Simulation summary

| formula | space group | functional | result | expt. |
|---|---|---|---|---|
| iron monoboride | P-6m2 | GGA-PBEsol | volume 8 Å³ per atom | FeB (Pnma): volume = 8.23 Å³/atom (300 K, diffraction) |
| MgHg3Se4 | Pmm2 | r²SCAN | total-energy difference E − E(ordered I-42m) -1.783 meV per atom | - |